First-principles data

We ran SevenNet-0 (machine-learned potential) on rock-salt zinc sulphide (Fm-3m, cubic) and found that its V/N is 17 Å³/atom. Measurements on ZnS (4-layer polytype, P63mc) find a volume of 19.81 Å³/atom (diffraction). When monoclinic AlInNb2O8 (P2, monoclinic) is calculated with HISS, the V/N is 11 Å³/atom. When rhombohedral ordered AlP0.75As0.25 (R3m, rhombohedral) (-1.5% biaxial strain in the (0001) plane) is calculated with PET-OMat-S (machine-learned potential), the V/N is 21 Å³/atom. When Cd4Te3Se (P-43m) is calculated with OFR2, the V/N is 33 Å³/atom. When orthorhombic SrMn2NAs (Cmcm, orthorhombic) is calculated with HSE06 (remark: doubtful: it relaxed to a cell whose proportions differ from the given one's by over 8%), the V/N is 18 Å³/atom. When zinc-blende cadmium selenide (-0.8% uniaxial strain along [111]) is calculated with PET-OMat-S (machine-learned potential), the V/N is 30 Å³/atom. When unstrained CdSe (P63mc) is measured, the volume is 28.05 Å³/atom (diffraction). When rhombohedral silver hexafluoroantimonate(V) (R-3, rhombohedral) (at 12 GPa) is calculated with HISS, the V/N is 12 Å³/atom. In the lab, AgSbF6 (Ia-3) at ambient pressure shows a volume of 14.70 Å³/atom (diffraction). When monoclinic Mg4ZnCdS6 (C2/m, monoclinic) is calculated with LDA, the V/N is 17 Å³/atom.